* As1 Au2 K1 O4 (space group I222, #23): r2SCAN transverse speed of sound in a polycrystal 0.984 km/s, elastic Debye temperature 128.6 K
* C22H18O2 (space group P-1, #2), P = 1 GPa: rVV10 (remark: without LO-TO splitting) top optical phonon 3165 cm-1
* BeHg2Se2Te (space group P3m1): HSE06 volume 27 Å³/atom
* C22H14N2 (space group P2_1/c, #14), P = 1.5 GPa: PET-MAD-S 1.6+D3(BJ) (machine-learned potential) (remark: without LO-TO splitting) top optical phonon 3560 cm-1
* C22H18Cl2N2Pd (space group P-1), at 6 GPa: r2SCAN+D3(BJ) (remark: without LO-TO splitting) top optical phonon 3259 cm-1
* Mg2TiSiN4 (space group Pmn21): PBEsol+DMFT calculated band gap 3.8 eV
* Cr1 Cs1 S2 (space group Immm, #71): PET-OMat-S (machine-learned potential) (remark: doubtful: it relaxed to a cell whose proportions differ from the given one's by over 8%) volume 30 Å³/atom
* BaTa4C6 (space group P4/mmm), +2% uniaxial strain along [110]: r2SCAN lattice constant a 4.282 Å, lattice constant c 9.117 Å, density 9.275 g/cm³, mean distance to the nearest neighbour 2.185 Å, shortest distance from Ba to its first shell of neighbours 2.971 Å, longest distance from Ba to its first shell of neighbours 3.226 Å
* Bi1 Fe1 O6 Tl2 (space group P1, #1), parallel (FM) spin order: PBEsol lattice constant a 5.651 Å, lattice constant b 5.651 Å, lattice constant c 5.914 Å, density 9.369 g/cm³, mean distance to the nearest neighbour 2.096 Å
* Ag7 Cu1 (space group Fmmm, #69): PBEsol (remark: without LO-TO splitting) top optical phonon 188 cm-1
* Mg3NiAu2 (space group P4/mmm): r2SCAN bulk modulus 95 GPa
* CuGe2SSe2 (space group P3m1): SOGGA11 volume 18 Å³/atom
* Mo5Ru3Ni2 (space group Cm), at 10 GPa: PBEsol calculated band gap 0.0 eV
* Ru1 Sn2 (space group I4/mcm, #140), uniaxial strain ∥ [100]: -2.4%: r2SCAN lattice constant c 5.817 Å, density 9.641 g/cm³, mean distance to the nearest neighbour 2.770 Å, shortest distance from Ru to its first shell of neighbours 2.770 Å, longest distance from Ru to its first shell of neighbours 2.908 Å, mean transverse strain 0.731 %; vs observed: unstrained Ru1 Sn2 (I4/mcm): a = 6.389, c = 5.693 Å (diffraction)
* C2 Si1 Ti1 (space group R3m, #160), ordered, space group R3m, 38% unlike pairs: r2SCAN (remark: doubtful) hole mass (harmonic mean over directions) 0.761 m_e
* double perovskite Cs2AgAsCl6: MS-B86bl volume 30 Å³/atom